* tetragonal TiMgN₂ [No. 141]: hybrid DFT (HSE06) volume 9.6 Å3/atom
* Zr3Nb3Ir2 [R32]: DFT-PBEsol Hill-averaged shear modulus G_H 63.52 GPa, isotropic Young's modulus in the Voigt–Reuss–Hill (VRH) scheme 171.6 GPa, elastic stiffness constant C11 270.0 GPa, elastic stiffness constant C12 143.7 GPa, elastic stiffness constant C13 159.9 GPa, elastic stiffness constant C33 255.4 GPa
* tetragonal Zn₄MgO₅ [No. 139], +1.5% biaxial strain parallel to (100): DFT-PBEsol E_strain 4.047 meV/atom, average in-plane stress (σ_xx + σ_yy)/2 (tensile > 0) 4.634 GPa
* YTiInGa [F-43m]: DFT (r2SCAN) (remark: not the ground state) density 6.225 g cm⁻³, average distance from each atom to its closest neighbor 3.031 Å, a-axis length 6.999 Å, avg. NN distance at the Ti site (8 neighbors) 3.031 Å
* hexagonal AuGe [No. 194]: DFT (r2SCAN) basal-plane ρλ 9.669 10⁻¹⁶ Ω m², ρλ figure of merit for c-axis transport 10.75 10⁻¹⁶ Ω m²
* hexagonal MgO [No. 176]: DFT (r2SCAN) (remark: without LO-TO splitting) maximum zone-center phonon frequency (no LO-TO splitting) 693 cm⁻¹; vs expt.: MgO (rocksalt, Fm-3m): highest zone-centre phonon 396 cm⁻¹ (single crystal, 300 K, infrared spectroscopic ellipsometry)
* tetragonal Mg₂SeTe [No. 122]: DFT (r2SCAN) volume 29.7 Å3/atom
* monoclinic TlLa₂NaTe₄ [No. 10]: DFT-PBEsol softest optical mode frequency at q = 0 (negative if unstable) 34.51 cm⁻¹
* orthorhombic Al₂NP [No. 31]: evGW0@r²SCAN calculated minimum direct band gap 1.599 eV
* Ca2Ag2SeTeF2 [P4mm]: PBE0 softest optical mode frequency at q = 0 (negative if unstable) 50.60 cm⁻¹
* HgZn4Te5 [I-4m2], at 4 GPa: SevenNet-0 (machine-learned potential) volume 28.5 Å3/atom
* tetragonal PtHfO₄ [No. 109]: hybrid DFT (HSE06) calculated minimum direct band gap 2.803 eV
* zircon-type VBiO₄, +2.25% biaxial strain parallel to (001): PET-OMAD-S (machine-learned potential) (remark: without LO-TO splitting) maximum zone-center phonon frequency (no LO-TO splitting) 830 cm⁻¹; vs expt.: unstrained VBiO4 (I41/amd): highest zone-centre phonon 858 cm⁻¹ (Raman)
* orthorhombic SnZn₂O₄ [No. 74]: r²SCAN+D3(BJ) formation energy per atom -1.61 eV atom⁻¹
* trigonal Ti₂NbSiC₄ [No. 156]: DFT-PBEsol formation energy per atom -0.05 eV atom⁻¹
* tetragonal AlRbTe₂ [No. 140], keeping the KAlTe₂ lattice: GW (G0W0 from r²SCAN) calculated minimum direct band gap 3.290 eV